{"compound": "Cu₂FeAlO₄", "space_group": "P-3m1, No. 164", "system": "+3% biaxial strain in (10-10), no Poisson relaxation", "method": "HSE06", "net magnetic moment μ [μ_B/atom]": 0.1}
{"compound": "CrRh", "space_group": "Pmma, No. 51", "system": "shear strain of +3.6% between the [010] and [001] directions", "method": "LAK", "electronic density of states near the Fermi level (within about 0.2 eV) [states/eV per atom]": 1.050, "average Fermi velocity [10⁵ m/s]": 3.463}
{"compound": "GaAl₂P₃", "space_group": "P3m1, No. 156", "method": "PBEsol", "remark": "without LO-TO splitting", "highest Γ-point phonon frequency [1/cm]": 441}
{"compound": "Sn₂TiSe₃Te₃", "space_group": "Cm, No. 8", "method": "SCAN", "remark": "doubtful: it includes the strain energy of another functional's geometry", "enthalpy of formation [eV per atom]": -0.4}
{"compound": "α-Sr₂VO₄", "system": "under biaxial strain of -1.5% in the (100) plane", "method": "PBEsol+DMFT", "maximum PM-phase persistent d-shell moment [μB]": 0.690, "maximum equal-time d-shell moment [μB]": 1.576, "quasiparticle mass enhancement factor m*/mb": 2.141}
{"compound": "C6H6Se4", "space_group": "P21", "system": "at 1.5 GPa", "method": "DD-r²SCANH+SOC", "theoretical bandgap energy [eV]": 1.9}
{"compound": "C₁₀H₁₂N₂O₄", "space_group": "P-1, No. 2", "experimental value": "volume = 9.23 Å³/atom (294 K, diffraction)", "method": "BEEF-vdW", "volume per atom [Å³/atom]": 10}
{"compound": "NbCu7", "space_group": "Fm-3m", "method": "HSE06", "remark": "doubtful", "longitudinal acoustic velocity (polycrystalline average) [km s⁻¹]": 4.574, "isotropic aggregate VS [km s⁻¹]": 2.195, "Debye temperature (elastic) [K]": 311.3}
{"compound": "thiourea (CH₄N₂S) phase VI", "system": "P = 2 GPa", "method": "HSE06+D3", "theoretical bandgap energy [eV]": 4.3}
{"compound": "Be₄ZnTe₅", "space_group": "R-3m, No. 166", "method": "PBEsol", "enthalpy of formation [eV per atom]": 0.0}
{"compound": "InB₃N₄", "space_group": "Amm2, No. 38", "system": "under biaxial strain of +1.5% in the (010) plane", "method": "PBEsol", "remark": "doubtful: two programs disagree under PBEsol", "conduction-band effective mass [m_e]": 0.85}
{"compound": "Pd5Ge", "space_group": "Cmme", "method": "vdW-DF3-opt1", "theoretical bandgap energy [eV]": 0.0}